Computed values

Ti2Ge (space group I4/mcm) by r²SCAN -> average DOS within approximately ±0.4 eV of the Fermi level 0.571 states/eV per atom
chalcopyrite cadmium germanium arsenide by optPBE-vdW -> calculated maximum gap around the Fermi energy 0.233 eV, calculated E_LUMO − E_HOMO 0.233 eV; vs experiment: band gap 0.53 eV (chalcopyrite, 298 K)
Ba3RuCu2O9 (space group P-3m1), v_Cu×, 30-atom host supercell by r²SCAN (remark: doubtful) -> average DOS within approximately ±0.4 eV of the Fermi level 0.405 states/eV per atom, maximum site-projected spin moment 1.028 μB
Ca3Mg2In3 (space group Immm) by HSE12s -> average DOS within approximately ±0.2 eV of the Fermi level 0.352 states/eV per atom
Nb4WC2N3 (space group P3m1) by rev-vdW-DF2 -> average DOS within approximately ±0.4 eV of the Fermi level 0.340 states/eV per atom
Nb2Sn3S6Se4 (space group P1), In_Sn (next to 4 S and 2 Se), 1 out of 6 by rVV10 (remark: doubtful: it relaxed to a cell whose proportions differ from the given one's by over 8%) -> substitution energy 0.1 eV
SrNi2TeO6 (space group R3), v_Ni× (site 2 of 2), 40-atom host supercell by r²SCAN -> cell spin magnetic moment 0.000 μB, maximum site-projected spin moment 1.633 μB
6R-tantalum disulfide, Nb_Ta (site 2 of 2), 1 out of 8 by rVV10 -> lattice parameter along the a axis 3.385 Å, lattice constant c 35.92 Å, average nearest-neighbor distance at the 6-coordinate dopant site 2.510 Å, ΔV_atom/V_atom -0.071 %
Ag7Sn (space group Fm-3m), Sn_Ag× (next to 10 Ag and 2 Sn), 32-atom host supercell by HSE06 -> average DOS within approximately ±0.4 eV of the Fermi level 0.242 states/eV per atom
Hf5TiN5 (space group C2/m), (100) surface plane, 14.1 Å thick layer by HSE06 -> WF 3.2 eV
neodymium monotelluride, (001) slab, thickness of about 10 Å, with substitution of the outermost Nd by Y by r²SCAN -> magnetic moment 0.6 μB per atom
Mo9NiSi6 (space group C2), v_Si× (next to 9 Mo and 1 Ni), 32-atom host supercell by r²SCAN+SOC -> average DOS within approximately ±0.4 eV of the Fermi level 0.603 states/eV per atom
CdSbO2F (space group P21/m) by HSE06+D3 -> cell volume per atom 16 A^3/atom
CoAu2Zn5 (space group I4/mmm), (100) surface, 9.8 Å film by HSEsol -> calculated band gap 0.0 eV
ScIn3S6 (space group P21/m), (010) surface plane, 3.8 Å thick layer by PBEsol -> E_vac − E_CBM 4.8 eV
hexagonal MnCoGe (space group P63/mmc) by r²SCAN+rVV10 -> average DOS within approximately ±0.4 eV of the Fermi level 0.462 states/eV per atom, spin polarization near E_F -9.51 %, maximum site-projected spin moment 3.654 μB; vs experiment: ordered moment 2.4 μB (hexagonal Ni2In-type, for Mn, NMR)